Simulation summary

formula & symmetry & case & experimental value & theory & remark & result \\
\hline
BP & R-3m & (11-20) slab, 8.1 Å thick film & BP (F-43m): smallest direct gap 4.25 eV (film, photo- and electroreflectance) & HSE06 hybrid DFT & - & computed E$_{g}$^dir 1.209 eV \\
WNb & P2$_{1}$/m & (001) slab, 21.2 Å thick film & - & DFT (PBE) & - & specific surface energy 2.75 J/m2 \\
Sn$_{2}$SSe$_{3}$ & Pm & ultrathin sheet, number of layers: 1 & - & HSE06 hybrid DFT & - & computed E$_{g}$^dir 1.585 eV \\
WSSe & - & sheet & - & HSE06 hybrid DFT & - & computed widest band gap in the vicinity of the Fermi level 2.440 eV; computed energy gap between occupied and unoccupied states 2.440 eV \\
BiSbSeTe$_{2}$ & - & ultrathin sheet & - & DFT (PBE) & doubtful & CBM depth below vacuum 4.57 eV \\
chalcopyrite InCuSe$_{2}$ & I-42d & (110) slab, 4.1 Å thick film & InCuSe2 (I-42d): ionisation energy 5.65 eV (single crystal, (011) face, photoelectron spectroscopy) & DFT (PBE) & - & ionisation energy 5.06 eV \\
skippenite (Bi$_{2}$Se$_{2}$Te) & R-3m & ultrathin sheet, number of layers: 1 & - & HSE06@PBE & - & CBM depth below vacuum 4.55 eV \\
Sb$_{4}$STe$_{5}$ & P1 & neutral Sb on the Te site (site 2 of 5), supercell size: 30 atoms, reference: pure elements & - & PET-MAD-S 1.6+D3(BJ) (machine-learned potential) & - & energy of formation 0.66 eV \\
Ti8Si7Ge & P2/m & - & - & r2SCAN meta-GGA & - & average DOS within approximately ±0.4 eV of the Fermi level 0.545 states/eV per atom \\
BiLiI$_{4}$ & Imma & (110) slab, 6.3 Å thick film & - & DFT (PBE) & - & ionisation energy 6.31 eV \\
CoAl6 & C2/m & (001) surface, 6.3 Å film & - & DFT (PBE) & - & average DOS within approximately ±0.2 eV of the Fermi level 0.532 states/eV per atom \\
Cd$_{3}$ZnCl$_{6}$Br$_{2}$ & P3m1 & - & - & PBE+D3 & - & electron effective mass 0.34 mₑ \\
Li2TaSbO6 & R-3 & - & - & DFT (PBE) & - & enthalpy of formation -2.19 eV per atom \\
Pd6Ge2Si & P-62m & - & - & MACE-MPA-0 (machine-learned potential) & - & bulk modulus B 160 GPa \\
Al$_{2}$LaRbAs$_{2}$ & Pm & Sn-for-As substitution (3-fold site), 1 in every 8 substituted & - & DFT (PBE) & - & unit-cell parameter a 5.628 Å; unit-cell parameter b 4.114 Å; lattice constant c 8.973 Å; ⟨d$_{NN}$⟩ (dopant site, 3-fold coordination) 2.836 Å; ΔV/V (per-atom volumes) 1.120 % \\
AlTaO4 & C2/m & (001) surface, 12.3 Å film & - & DFT (PBEsol) & - & CBM depth below vacuum 3.05 eV \\